Computed values

According to PBEsol, ZrW2MoN4 [P2/m] (-3% biaxial strain in the (001) plane) has an atomic volume of 9.9 Å^3/atom.
At the r²SCAN level, Al₂YLuO₆ [Imm2] (remark: without LO-TO splitting) shows an ω_max(Γ) of 776 cm-1.
At the PBE+D4 level, cubic AlLaO₃ ((111) in-plane biaxial strain of +2%) shows a me* of 0.58 m0.
At the LDA level, Hf₂P₃I₃ [Pm] (+1.6% (001) biaxial strain, out-of-plane dimension fixed) shows an average DOS within approximately ±0.2 eV of the Fermi level of 0.186 states/eV per atom.
According to GFN1-xTB (tight binding), Ga3AlO6 [Cm] (-1.2% uniaxial strain along [010]) has an atomic volume of 11.1 Å^3/atom.
According to PBEsol, spinel Co₃S₄ (uniaxially strained by +1.5% along [001], zero transverse strain) has an average DOS within approximately ±0.4 eV of the Fermi level of 0.615 states/eV per atom, an energy relative to the unstrained structure of 2.040 meV/atom and a uniaxial normal stress (compression negative) of 3.448 GPa.
At the WC level, cubic ScN shows a bulk elastic modulus of 214 GPa. In the lab, it shows a bulk modulus of 221 GPa (powder, synchrotron XRD in a diamond anvil cell to 53.9 GPa).
At the SevenNet-0 (machine-learned potential) level, BaPb2Ti3O9 [Cmmm] (remark: without LO-TO splitting) shows an ω_max(Γ) of 716 cm-1.
According to SevenNet-l3i5 (machine-learned potential), Ni₇PdGe₇Si [Pm] (+1.6% (001) biaxial strain, out-of-plane dimension fixed) has an energy relative to the unstrained structure of 6.729 meV/atom and an average in-plane stress (tensile positive) of 4.674 GPa.
At the PW91 level, AlGa₂PAs₂ [P3m1] (-2.4% strain applied along the [0001] axis) shows an atomic volume of 22.4 Å^3/atom.
According to SCAN, AlGaInP₃ [Imm2] has an E_f of -0.49 eV per atom.
At the PBE level, Ge₂SbAuTe₅ [P3m1] (+2% (0001) biaxial strain, out-of-plane dimension fixed) shows a ⟨dNN⟩ of 2.975 Å, a smallest first-neighbour distance of gold of 2.816 Å and a longest Au–X distance (X = first-shell neighbor) of 3.054 Å.
At the PBEsol level, BiTaTe4 [R-3m] shows a calculated electronic band gap of 0.00 eV.
According to rVV10, InAu₃ [P3̄m1] (remark: doubtful: it includes the strain energy of another functional's geometry) has an E_f of 0.04 eV per atom.
According to SevenNet-0 (machine-learned potential), AlAuSeTe [P3m1] (under 2 GPa pressure) has an atomic volume of 27.5 Å^3/atom.
According to PBEsol, Zr₂GeO₃ [P6̄m2] (lattice fixed to that of Ti₂GeO₃) has an average DOS within approximately ±0.2 eV of the Fermi level of 0.340 states/eV per atom.
According to vdW-DF2, Ti₂HfSiO₈ [Pm] has an orientationally averaged effective hole mass (harmonic average) of 1.998 m0.
At the MACE-MPA-0 (machine-learned potential) level, δ-Ni₃Sb shows an atomic volume of 12.9 Å^3/atom. In the lab, Ni3Sb (Pmmn) shows a volume of 13.02 Å³/atom (diffraction).
According to AM05, La6CdInC2 [P4/mmm] has an average DOS within approximately ±0.2 eV of the Fermi level of 1.015 states/eV per atom.
At the PET-OMAD-S (machine-learned potential) level, AgMo₃ [Pm3̄n] (remark: without LO-TO splitting) shows an ω_max(Γ) of 230 cm-1.
At the optB88-vdW level, wurtzite SiC (under 5 GPa pressure) shows an atomic volume of 10.5 Å^3/atom. Experiment gives SiC (P63mc) at ambient pressure a volume of 10.34 Å³/atom (diffraction).
At the PBEsol level, Co₂ThGe₂ [P4/nmm] shows an average DOS within approximately ±0.2 eV of the Fermi level of 0.897 states/eV per atom, a spin polarisation of the electronic states near the Fermi level of 7.29 % and a highest spin moment of any atom of 0.193 μB.
At the GLLB-SC level, a nanosheet of Bi₄S₃Te₃ (+2.4% in-plane biaxial strain) (remark: doubtful) shows an orientationally averaged effective hole mass (harmonic average) of 0.314 m0.
According to MACE-MPA-0+D3(BJ) (machine-learned potential), TiZrO₄ [C2/m] (+2.4% strain applied along the [010] axis) has an atomic volume of 13.8 Å^3/atom.
According to PBE, Ag₄Pt [Im3̄m] (lattice fixed to that of PtHg₄) has a calculated electronic band gap of 0.00 eV.
According to r2SCAN+SOC, a nanosheet of Hf₂S₃Se has a calculated direct gap Eg,dir of 1.332 eV.
According to PBEsol, K₂PO₃F [Pnma] (+1.2% strain applied along the [100] axis) has an energy relative to the unstrained structure of 0.155 meV/atom and a uniaxial normal stress (compression negative) of 0.473 GPa.
According to HSE06, a nanosheet of MnCl₂ (lattice fixed to that of CoCl₂) has a highest spin moment of any atom of 4.527 μB.
According to PBEsol, Hf₅SiN₈ [I4̄] (remark: doubtful: it includes the strain energy of another functional's geometry) has an E_f of -1.65 eV per atom.
At the PBE level, NiCu [Pm-3m] (remark: doubtful) shows an average DOS within approximately ±0.2 eV of the Fermi level of 1.198 states/eV per atom and a spin polarisation of the electronic states near the Fermi level of -50.59 %.
At the PBEsol level, PtCo₅Fe₄ [Cmmm] shows an atomic volume of 11.5 Å^3/atom.
According to PBE, Hf₃N₂ [R3m] ((101̄0) in-plane biaxial strain of +0.8%) has an average DOS within approximately ±0.2 eV of the Fermi level of 0.572 states/eV per atom, an energy relative to the unstrained structure of 1.958 meV/atom and an average in-plane stress (tensile positive) of 3.033 GPa.